- Zr3HfO8 (Amm2): MACE-MPA-0+D3(BJ) (machine-learned potential) atomic volume 11.4 Å^3/atom
- NbS3SeW (P3m1, trigonal): PBE+D3(BJ) atomic volume 18.5 Å^3/atom
- MnNa5O5 (C2/c, monoclinic), magnetic ordering: ferromagnetic: PBE+U atomic volume 13.7 Å^3/atom
- marcasite-type FeSe2 (Pnnm, orthorhombic): PET-MAD-S 1.6 (machine-learned potential) atomic volume 16.5 Å^3/atom [experimental value: volume = 16.52 Å³/atom (198 K, diffraction)]
- In2Ga3P3As2 (Cm), -1.5% biaxial strain in the (100) plane: PET-OMAD-S+D3(BJ) (machine-learned potential) atomic volume 22.0 Å^3/atom
- AgAl (Cmmm, orthorhombic): PBEsol atomic volume 16.5 Å^3/atom [experimental value: AgAl (R-3m): volume = 17.18 Å³/atom (diffraction)]
- CN3V4 (P3m1, trigonal), at 4.5 GPa: SevenNet-l3i5 (machine-learned potential) atomic volume 10.8 Å^3/atom
- PdTe2 (Pa-3, cubic): rev-vdW-DF2 atomic volume 25.4 Å^3/atom [experimental value: PdTe2 (P-3m1): volume = 23.90 Å³/atom (113 K, diffraction)]
- NbTe4W (P-6m2, hexagonal): rev-vdW-DF2 atomic volume 26.0 Å^3/atom
- Co3Pt2Ni3 (P-4m2), +1.6% biaxial strain in the (001) plane: rSCAN atomic volume 12.2 Å^3/atom
- PbHfO3 (Pnma): SevenNet-0 (machine-learned potential) atomic volume 14.1 Å^3/atom [experimental value: PbHfO3 (Pbam): volume = 14.12 Å³/atom (diffraction)]
- AsGa3P2 (P-4m2, tetragonal), ε_[100] = +2.25%, uniaxial: PET-OMAD-S (machine-learned potential) atomic volume 21.2 Å^3/atom